DFT results

When Cd3TeSe2 in Cmc21 is calculated with DFT-r2SCAN, the E_f is -0.68 eV/atom. We ran DFT-PBE on MgCdZn3O5 in Cm and found that its E_f is -1.63 eV/atom. We ran DFT-PBE on ordered SrHf0.5Ti0.5O3 in I4/m (remark: doubtful: it includes the strain energy of another functional's geometry) and found that its E_f is -3.28 eV/atom. When Ga2B2SbP3 in Fmm2 is calculated with PET-OMat-S (machine-learned potential), the E_f is -0.03 eV/atom. We ran DFT-PBEsol on Mo3TiN2 in Imm2 and found that its E_f is -0.73 eV/atom. When a sheet of ScTaS6 in Pm (1 layer) is calculated with DFT (LDA), the E_f is -1.14 eV/atom. We ran MACE-MPA-0 (machine-learned potential) on PdAg3Co4 in R-3m and found that its E_f is 0.37 eV/atom. When PtSSe in P21/m is calculated with DFT (LDA), the E_f is -0.46 eV/atom. When GaZn2Ni3 in P4/mmm is calculated with DFT (LDA) (remark: doubtful: it includes the strain energy of another functional's geometry), the E_f is -0.29 eV/atom. We ran PBE+D3(BJ) on a two-dimensional (2D) nanosheet of WSSe in P3m1 (1 monolayer) and found that its E_f is -0.63 eV/atom. We ran rev-vdW-DF2 on CaMgCdS3 in P-62m (remark: doubtful: it includes the strain energy of another functional's geometry) and found that its E_f is -1.36 eV/atom. We ran DFT-PBEsol on monoclinic Ga2S3 and found that its E_f is -0.68 eV/atom. Experiment gives Ga2S3 (Cc) a formation enthalpy of -516 kJ/mol (298 K, thermochemical tables). When alpha-CTa2 in P-3m1 is calculated with DFT-r2SCAN (remark: doubtful: it includes the strain energy of another functional's geometry), the E_f is -0.72 eV/atom. Experiment gives it a formation enthalpy of -51 kcal/mol (298 K). When GeSiN2O in Cc is calculated with DFT-PBEsol, the E_f is -1.21 eV/atom. When LuYSi2O7 in C2 is calculated with MACE-MPA-0 (machine-learned potential), the E_f is -3.43 eV/atom. We ran WC on Sn8CuAu in C222 (remark: doubtful: it includes the strain energy of another functional's geometry) and found that its E_f is -0.04 eV/atom. When ordered Hf0.5Zr0.5O2 in Pban is calculated with MACE-MPA-0 (machine-learned potential), the E_f is -3.59 eV/atom. When YAlO3 in R32 is calculated with RPBE (remark: doubtful: it includes the strain energy of another functional's geometry), the E_f is -2.89 eV/atom. Experiment gives YAlO3 (perovskite, Pnma) a formation enthalpy of -1813.4 kJ/mol (298 K). When SnPbCs2Cl6 in P4/mmm is calculated with LDA+SOC (remark: doubtful: it includes the strain energy of another functional's geometry), the E_f is -1.61 eV/atom. When AlCu2ScO4 in C2/m is calculated with DFT (LDA) (remark: doubtful: it includes the strain energy of another functional's geometry), the E_f is -2.50 eV/atom. We ran DFT-PBE on WNb3S4Se4 in Cm (remark: doubtful: it includes the strain energy of another functional's geometry) and found that its E_f is -0.85 eV/atom. We ran rev-vdW-DF2 on PbSnGe2 in Pmn21 (remark: doubtful: it includes the strain energy of another functional's geometry) and found that its E_f is 0.17 eV/atom. When TiWAl4 in Amm2 is calculated with DFT-PBEsol, the E_f is -0.21 eV/atom. We ran SevenNet-0 (machine-learned potential) on Cs2PO3F in Pnma and found that its E_f is -2.43 eV/atom. We ran BLYP on CrTiC2 in R-3m (remark: doubtful: it includes the strain energy of another functional's geometry) and found that its E_f is -0.40 eV/atom. When K2WBr5Cl in I4mm is calculated with PET-OMat-S (machine-learned potential), the E_f is -1.24 eV/atom. We ran DFT-PBE on beta-Sn3N4 in P63/m and found that its E_f is 0.35 eV/atom. When ordered In0.8Al0.1Ga0.1P0.6As0.4 in P1 is calculated with DFT-PBE, the E_f is -0.27 eV/atom. When a two-dimensional (2D) nanosheet of Bi5SbSe9 is calculated with PET-OMAD-S (machine-learned potential), the E_f is -0.35 eV/atom. We ran DFT-PBEsol on AgCu3O2 in Cmce (remark: doubtful: it includes the strain energy of another functional's geometry) and found that its E_f is -0.28 eV/atom. When TaCrN2 in Cm is calculated with DFT (LDA) (remark: not the ground state; doubtful: it includes the strain energy of another functional's geometry), the E_f is -1.01 eV/atom. We ran DFT-r2SCAN on Cs2SiF6 in Fm-3m and found that its E_f is -3.43 eV/atom. Experimentally, it has a formation enthalpy of -2801 kJ/mol (298 K).